Simulation summary

BiVS₂Se₂ (Pm, monoclinic), sheet, 1 layer by DFT-LDA (remark: doubtful: it includes the strain energy of another functional's geometry) -> E_f -0.4 eV atom⁻¹
marcasite-type osmium diantimonide by SevenNet-0 (machine-learned potential) -> E_f 0.0 eV atom⁻¹; vs experimental value: formation enthalpy = -22.2 kJ/mol (powder, high-temperature direct synthesis calorimetry)